## AlGaO3 (space group No. 221)
DFT-PBE results
bulk modulus B: 164 GPa

## Ba2ClF3 (space group No. 160), fixed Sr2F3Cl cell
HSE06@PBE results
calculated minimum direct band gap: 7.872 eV

## LiPdAl2 (space group Fm-3m)
rSCAN results
volume per atom: 13.9 Å³ per atom
observed: volume 13.81 Å³/atom (diffraction)

## CsMnI3 (space group P63/mmc), +2% biaxial strain in the (0001) plane
DFT-r2SCAN results
unit-cell parameter a: 8.451 Å
unit cell dimension c: 6.909 Å
theoretical density: 4.418 g cm⁻³
average nearest-neighbor distance ⟨dNN⟩: 3.178 Å
distance from manganese to the closest atom in its first coordination shell: 2.916 Å
longest Mn–neighbour distance in the first coordination sphere: 2.916 Å
observed: unstrained CsMnI3 (P63/mmc): a = 8.18, c = 6.95 Å (single crystal, X-ray diffraction)

## Ge7Si3 (space group No. 160), under biaxial strain of -1.5% in the (0001) plane
PET-MAD-S 1.6 (machine-learned potential) results
strain energy Es: 5.272 meV per atom
mean biaxial stress (tension positive): -2.612 GPa

## Ga2InP2Sb (space group No. 119)
DFT-r2SCAN results
wavenumber of the lowest-lying optical phonon at the Brillouin zone centre (negative if imaginary): 62.75 cm-1

## CoPdPt (space group No. 156)
DFT-PBE results
volume per atom: 14.2 Å³ per atom

## O6Sn2TiZr (space group No. 99)
SCAN results
conduction-band effective mass: 0.35 m₀

## Si8Ti7Zr (space group No. 47)
vdW-DF2 results
volume per atom: 16.2 Å³ per atom

## GaAl3As3Sb (space group Pmm2)
PBEsol+D3(BJ) results
calculated minimum direct band gap: 0.784 eV

## Ba2Bi2O2Se3 (space group No. 12), +1.5% strain applied along the [010] axis
DFT-PBEsol results
unit-cell parameter a: 13.82 Å
cell length b: 4.232 Å
unit cell dimension c: 9.740 Å
theoretical density: 6.748 g cm⁻³
average nearest-neighbor distance ⟨dNN⟩: 2.493 Å
distance from barium to the closest atom in its first coordination shell: 2.604 Å

## magnesium silicon nitride (space group No. 160)
DFT-PBE results
wavenumber of the lowest-lying optical phonon at the Brillouin zone centre (negative if imaginary): 202.4 cm-1

## Ba3S2Sn2Sr3 (space group No. 115)
DFT-PBE results
theoretical density: 4.045 g cm⁻³
average nearest-neighbor distance ⟨dNN⟩: 3.136 Å
unit-cell parameter a: 5.859 Å
unit cell dimension c: 11.68 Å
Sn-site bond length averaged over the 12 nearest neighbours: 4.138 Å

## AsCa4O3Rb (space group No. 187), +0.8% strain applied along the [0001] axis
DFT-PBE results
volume per atom: 25.2 Å³ per atom

## La2MnAlO6 (space group P4/mmm), at 10 GPa
MS2 results
remark: doubtful: the run may have ended in a false, metastable or unconverged electronic or spin state
density of states within about 0.2 eV of the Fermi energy: 0.181 states/eV per atom
spin polarization near EF: -96.94 %
largest on-site spin moment: 1.757 μ_B

## BaO6PbZr2 (space group No. 38)
DFT (LDA) results
remark: doubtful
direction-averaged hole mass mh (harmonic mean): 1.614 m₀